{"formula": "ScAlO3 (scandium aluminum oxide)", "sg": "C2/m", "case": "(001) plane strained biaxially by -0.8%", "xc": "DFT-PBE", "atomic volume [Å3/atom]": 11.4, "experiment": "unstrained ScAlO3 (Pnma): volume 9.30 Å³/atom (283 K, diffraction)"}
{"formula": "SnSi2O6", "sg": "C2", "xc": "DFT-PBEsol", "remark": "doubtful", "directionally averaged hole effective mass (harmonic mean) [m₀]": 3.106}
{"formula": "CaMgTe2Se8", "sg": "I-4", "case": "at 2 GPa", "xc": "DFT-PBEsol", "atomic volume [Å3/atom]": 24.8}
{"formula": "zinc-blende GaN", "sg": "F-43m", "case": "+2.4% strain along [001], no Poisson relaxation", "xc": "DFT (LDA)", "softest optical mode frequency at q = 0 (negative if unstable) [cm-1]": 530.7}
{"formula": "MoV3Se8", "sg": "C2/m", "xc": "rev-vdW-DF2", "electronic DOS in a window of about ±0.4 eV centered on the Fermi energy [states/eV per atom]": 0.662, "DOS spin polarization near E_F [%]": 27.81, "largest atomic spin magnetic moment [Bohr magnetons]": 1.386}
{"formula": "rhombohedral BiFeO3", "sg": "R3c", "xc": "DFT-HSE06", "computed direct band gap [eV]": 3.360, "largest atomic spin magnetic moment [Bohr magnetons]": 4.110, "experiment": "ordered moment 3.8 μB (for Fe, approximate)"}
{"formula": "Cu", "sg": "Fm-3m", "xc": "DFT-r2SCAN", "elastic stiffness coefficient c44 [GPa]": 90.09, "experiment": "C44 75.6 GPa (single crystal, 300 K, ultrasonic pulse-echo)"}
{"formula": "intermetallic Hf5NiSn3", "sg": "P63/mcm", "xc": "DFT-PBE", "atomic volume [Å3/atom]": 20.5}
{"formula": "RbAgF3", "sg": "Pm-3m", "case": "+1% uniaxial strain along [111], other dimensions held", "xc": "DFT-r2SCAN", "remark": "without LO-TO splitting", "highest optical phonon frequency at Γ [cm-1]": 431, "experiment": "unstrained RbAgF3 (tetragonal distorted perovskite, I4/mcm): highest zone-centre phonon 477 cm⁻¹ (powder, 300 K, Raman)"}
{"formula": "Sr2ZrNbO6 (strontium zirconium niobium oxide)", "sg": "P4/mmm", "xc": "DFT-PBE", "atomic volume [Å3/atom]": 14.0}
{"formula": "ordered Sn0.5Si0.5O2", "sg": "C2", "case": "uniaxial strain ∥ [001]: +1%", "xc": "HSE06@PBE", "computed bandgap energy [eV]": 4.81}
{"formula": "Ge5SiN8", "sg": "F-43m", "xc": "DFT-PBE", "compression modulus [GPa]": 228}